Simulation summary

When MgP2O6 (C2/c) is calculated with DFT (r2SCAN), the shear modulus is 46 GPa and the Young's modulus is 112 GPa.

We ran DFT (r2SCAN) on Co2Ni2Ga (I4/mmm) and found that its net moment is 0.00 μB per atom.

When the (010) surface plane of HfWO4 (Cmmm) (on: anion) is calculated with r2SCAN+U, the adsorption energy of H on an anion is -0.23 eV.

We ran DFT (r2SCAN) on O at an interstitial site in Zr2Pb (P6_3/mmc) (remark: in a cell of 18 atoms) and found that its binding energy of one added O atom is 4.51 eV and its volume that one added O atom takes up is 22.4 Å³.

We ran DFT (r2SCAN) on PbO2 (P4/nmm) and found that its volume is 18.0 Å³ per atom. Experimentally, PbO2 (P42/mnm) has a volume of 13.88 Å³/atom (diffraction).

We ran phonons alone in PBEsol, at 300 K on Sc2Ta3Ge4 (Pnma) and found that its mean free path of electrons at 300 K is 5.6 nm.

When Cs2NiTe3 (P2_1/m) is calculated with r2SCAN+rVV10, the shear modulus is 6 GPa and the Young's modulus is 16 GPa.

We ran DFT (r2SCAN) on Rb4Nb9O16 (Fmm2) and found that its density is 5.83 g/cm³, its energy above competing phases is 31 meV/atom, its cohesive energy is 6.14 eV/atom and its states at Fermi level is 0.18 per eV per atom.

We ran DFT (r2SCAN) on Zr3Ta2Sn3 (P6_3/mcm) and found that its energy of formation is -0.42 eV per atom.

We ran r2SCAN+rVV10 on Pb2Ta2O7 (Cmmm) and found that its energy of formation is -2.36 eV per atom.

When Na2Li2Sr2CaSi2N6 (Cm) is calculated with an estimate of Ce³⁺'s light (PBEsol ΔSCF and a learned potential's force constants), the estimated Stokes shift of Ce³⁺ is 0.50 eV and the estimated width of each of Ce³⁺'s two emission bands at 300 K is 293 meV.

We ran r2SCAN+rVV10 on the (110) surface of B5AsP4 (C2221) and found that its surface energy is 2.32 J/m².

When the (0001) surface of LaZn3As3 (R-3) is calculated with DFT (r2SCAN), the surface energy is 0.58 J/m².

When CuAlSnS4 (I-4) is calculated with DFT (r2SCAN), the volume is 21.7 Å³ per atom.

We ran r2SCAN+rVV10 on insizwaite (PtBi2) and found that its density is 13.29 g/cm³, its energy above competing phases is 7 meV/atom, its cohesive energy is 3.97 eV/atom and its states at Fermi level is 0.27 per eV per atom. In the lab, it shows a density of 13.526 g/cm³ (pyrite, 298 K).

When GdLuO3 (Pnma) is calculated with an estimate of Ce³⁺'s light (r2SCAN+U ΔSCF and a learned potential's force constants, scaled to measurement), the estimated energy of Ce³⁺'s 5d-4f emission is 3.29 eV.